First-principles data

- rhombohedral lanthanum iron oxide, under biaxial strain of +2.4% in the (0001) plane: BEEF-vdW average volume per atom 12.5 A^3/atom [observed: unstrained LaFeO3 (Pnma): volume = 12.14 Å³/atom (275 K, diffraction)]
- rhombohedral SrAg4P2 [R-3m]: DFT (LDA) average volume per atom 18.6 A^3/atom
- Nb3Se2Te4 [P3m1], at 2 GPa: r2SCAN+rVV10 average volume per atom 24.9 A^3/atom
- orthorhombic K4IBrCl2F4 [Amm2]: rev-vdW-DF2 average volume per atom 24.2 A^3/atom
- tetragonal MgHg3Te4 [P-4m2]: DFT-PBEsol average volume per atom 34.3 A^3/atom
- monoclinic Mg3Zn2O5 [C2/m], under biaxial strain of +1.5% in the (010) plane: r2SCAN+D3(BJ) average volume per atom 9.5 A^3/atom
- Mg2NiCu3 [R-3m]: LAK average volume per atom 14.3 A^3/atom
- tetragonal AgCu2SbTe4 [I-42m], P = 2 GPa: PET-OMat-S (machine-learned potential) average volume per atom 29.1 A^3/atom
- rhombohedral MgSn2Zn4O7 [R3m]: DFT-r2SCAN average volume per atom 13.3 A^3/atom
- AlCoRhNi [Pmmm]: DFT-HSE06 (remark: doubtful: it relaxed to a cell whose proportions differ from the given one's by over 8%) average volume per atom 12.7 A^3/atom
- trigonal SrCa2Se3 [P-3m1]: DFT-r2SCAN average volume per atom 27.8 A^3/atom
- YCu6Sb [P4/mmm]: HISS average volume per atom 15.7 A^3/atom
- monoclinic Li2LaScTe4 [P2/m]: DFT-PBEsol average volume per atom 27.7 A^3/atom
- tetragonal Ti2Ru4NiAl3 [P4mm]: DFT-r2SCAN average volume per atom 13.5 A^3/atom
- ZrIr2In [Fm-3m]: r2SCAN+rVV10 average volume per atom 17.2 A^3/atom
- La4Se3O4 [Amm2]: DFT (LDA) average volume per atom 20.2 A^3/atom [observed: volume = 21.19 Å³/atom (diffraction)]